{"compound": "CsLiTe", "space_group": "No. 129", "method": "TPSS", "volume per atom [Å^3/atom]": 36}
{"compound": "Be2Mg2STe3", "space_group": "No. 115", "method": "DFT-HSE06", "volume per atom [Å^3/atom]": 25}
{"compound": "Al5N2P2As", "space_group": "No. 160", "system": "-3% uniaxial deformation along [1-100]", "method": "PET-OMat-S (machine-learned potential)", "volume per atom [Å^3/atom]": 17}
{"compound": "RaS2", "space_group": "C2/c", "system": "-0.8% biaxial strain in the (001) plane", "method": "DFT-HSE06", "volume per atom [Å^3/atom]": 32}
{"compound": "TaWSe2Te2", "space_group": "No. 187", "method": "r2SCAN+rVV10", "volume per atom [Å^3/atom]": 24}
{"compound": "NiGe", "space_group": "No. 129", "experiment": "NiGe (Pnma): volume 13.40 Å³/atom (diffraction)", "method": "DFT-r2SCAN", "volume per atom [Å^3/atom]": 13}
{"compound": "Mg5ZnO6", "space_group": "P4/mmm", "system": "at 1.5 GPa", "method": "DFT-PBEsol", "volume per atom [Å^3/atom]": 9}
{"compound": "Au2In2CuSb", "space_group": "R3m", "method": "HSE03", "volume per atom [Å^3/atom]": 23}
{"compound": "beta-Mg2Si", "system": "-1% uniaxial deformation along [111]", "experiment": "unstrained Mg2Si (Fm-3m): volume 21.34 Å³/atom (diffraction)", "method": "PET-OMat-S (machine-learned potential)", "volume per atom [Å^3/atom]": 21}
{"compound": "BiTeS", "space_group": "C2/m", "system": "+3.6% uniaxial strain along [010]", "method": "rev-vdW-DF2", "volume per atom [Å^3/atom]": 31}
{"compound": "CaCdZn2S4", "space_group": "No. 38", "system": "-1.5% uniaxial deformation along [100]", "method": "DFT-PBEsol", "volume per atom [Å^3/atom]": 23}
{"compound": "Tl3Ga3S3Te2Se", "space_group": "P31m", "method": "HSE06+D3(BJ)", "volume per atom [Å^3/atom]": 26}